First-principles data

According to DFT-r2SCAN, CaSb3O7 [Pc, no. 7] (no spin) has a V/N of 14.8 Å3/atom.
According to DFT-r2SCAN, Sn2Ni2Pr [I4/mmm, no. 139] has a V/N of 20.4 Å3/atom.
According to DFT-r2SCAN, Pd2Sc5 [C2/c, no. 15] has a V/N of 21.8 Å3/atom.
According to DFT-r2SCAN, SnHf3O8 [P-1, no. 2] has a V/N of 11.6 Å3/atom.
According to DFT-r2SCAN, PdPbBr6 [C2/c, no. 15] has a V/N of 30.6 Å3/atom.
At the r²SCAN+rVV10 level, Nb3TeI7 [R3m] shows a V/N of 32.8 Å3/atom.
According to r²SCAN+rVV10, Ga4Sr3O9 [P-1, no. 2] has a V/N of 14.9 Å3/atom.
According to DFT-r2SCAN, akimotoite (MgSiO3) has a V/N of 8.7 Å3/atom. In experiments on it, the volume is 8.75 Å³/atom (diffraction).